First-principles data

| compound | space group | system | experimental value | functional | remark | result |
|---|---|---|---|---|---|---|
| zinc-blende scandium(III) nitride | F-43m | - | ScN (Fm-3m): bulk modulus = 221 GPa (powder, synchrotron XRD in a diamond anvil cell to 53.9 GPa) | PET-OMAD-S (machine-learned potential) | - | bulk modulus B0 142 GPa |
| LiBS2 | I-42d | - | - | PBE | - | ΔEf -0.80 eV atom⁻¹ |
| MnFeCo₃Ni₃ | P-4m2 | - | - | WC | doubtful: it includes the strain energy of another functional's geometry | ΔEf -0.01 eV atom⁻¹ |
| Lu₆AuCd | Pm-3 | P = 2 GPa | - | r2SCAN | - | mean density of states in a window of roughly ±0.2 eV centred on EF 0.918 states/eV per atom |
| Hf3ZrO8 | P1 | P1 order with 50% unlike pairs | - | HSE06@PBE | - | calculated E_gap 5.77 eV |
| ordered Ge₀.₅Si₀.₅O₂ | Cmmm | +2.4% [100] uniaxial strain | - | rigid-ion Morse (force field) | - | V/N 9.0 Å³/atom |
| Ni₃CuAl₄ | P4/mmm | +1.5% [001] uniaxial strain | - | PBEsol | - | V/N 12.0 Å³/atom |
| ZnScAlO4 | Imma | on the lattice of ZnGaAlO4 | - | r2SCAN | - | polycrystalline shear modulus in the Voigt-Reuss-Hill approximation 90.31 GPa; aggregate Young's modulus Y (VRH) 241.6 GPa; VRH Poisson's ratio 0.337; longitudinal acoustic velocity (polycrystalline average) 8.720 km/s; polycrystalline transverse sound velocity 4.319 km/s |
| ZrMoGeSi₃ | Amm2 | -1.5% [100] uniaxial strain | - | PET-OMAD-S (machine-learned potential) | - | energy relative to the unstrained structure 2.548 meV/atom; uniaxial stress σ (positive in tension) -3.629 GPa |
| ordered W₀.₅Mo₀.₅S₂ | Cm | (100) biaxial strain, ε = -2.4% | - | PBE+D3(BJ) | - | V/N 16.7 Å³/atom |
| Na₂H₃CO₄F | P2₁/m | (010) biaxial strain, ε = +1% | - | SevenNet-0 (machine-learned potential) | - | energy relative to the unstrained structure 0.599 meV/atom; mean in-plane stress σ∥ (positive = tensile) 0.877 GPa |
| lithium hexafluorobismuthate | R-3 | - | - | PBE0@PBE | - | calculated E_gap 5.82 eV |
| HfNiSi₄ | P2/c | - | - | PBEsol | - | mean density of states in a window of roughly ±0.4 eV centred on EF 0.317 states/eV per atom |
| NbCr₂CN₂ | P3m1 | - | - | PBE | - | V/N 9.2 Å³/atom |
| CdMg4S5 | R3m | - | - | PBEsol | - | directional harmonic mean hole mass ⟨1/mh*⟩⁻¹ 0.598 m0 |
| FeNiB₂ | Amm2 | +1% [010] uniaxial strain | - | PBEsol | - | V/N 7.8 Å³/atom |
| Bi₂InSbTe₆ | - | two-dimensional crystal, biaxial strain ε∥ = +2% | - | PBE | doubtful | electron affinity χ 4.63 eV |
| ordered AlP₀.₅Sb₀.₅ | P-4m2 | +2.4% [100] uniaxial strain | - | rev-vdW-DF2 | without LO-TO splitting | highest optical phonon frequency at Γ 372 cm⁻¹ |
| c-zirconium(IV) oxide | - | - | ZrO2 (monoclinic, P21/c): smallest direct gap = 5.3 eV (electron energy loss spectroscopy) | HSE06@PBE | - | calculated smallest direct gap 5.605 eV |
| CaNb2O6 | P42/mnm | -3.6% biaxial strain in the (001) plane | - | rSCAN | - | calculated E_gap 2.67 eV |
| SnSi7C8 | Pm | -1.5% biaxial strain in the (001) plane | - | PBE | - | electron effective mass m* 0.35 m0 |
| IrAgNiAl9 | P4mm | - | - | MACE-MPA-0 (machine-learned potential) | - | ΔEf -0.21 eV atom⁻¹ |
| Sr₂MoCrO₆ | P4/mmm | (001) biaxial strain, ε = +2% | - | PET-OMat-S (machine-learned potential) | not the ground state | V/N 13.0 Å³/atom |
| PbCo₂GeO₆ | P4mm | lattice parameters set to PbTi₂GeO₆ values | - | rev-vdW-DF2 | - | net magnetic moment μ 0.47 μB per atom |
| MgFe₁₀ZnO₁₆ | Cm | - | - | PBE+U | - | ΔEf -1.79 eV atom⁻¹ |
| AgCrO2 | C2/m | -1.5% biaxial strain in the (010) plane | unstrained AgCrO2 (R-3m): volume = 11.90 Å³/atom (diffraction) | PBEsol | - | V/N 11.3 Å³/atom |
| ordered In₁.₅Ga₀.₅O₃ | R-3 | ordering with R-3 symmetry, 50% of pairs unlike | - | PBE | - | ΔEf -1.57 eV atom⁻¹ |
| ordered Al₀.₂₅In₀.₇₅Bi | P-43m | - | - | PBE | - | bulk modulus B0 32 GPa |
| Hf₃VAlSi₃ | Pm | +3.6% strain along the [010] axis, no transverse cell relaxation | - | PBE | - | calculated E_gap 0.00 eV |
| LaMnMg₂ | P4/mmm | lattice parameters set to LaMnAl₂ values | - | PBEsol | - | net magnetic moment μ 0.69 μB per atom |
| Sr₂HfTiO₆ | P4/mmm | - | - | SCAN | doubtful | electron effective mass m* 0.71 m0 |
| PtS2 | P63/mmc | - | - | r²SCAN+D3(BJ) | - | mean density of states in a window of roughly ±0.2 eV centred on EF 0.606 states/eV per atom; energy difference ΔE with respect to the octahedral 1T phase 620.5 meV/atom |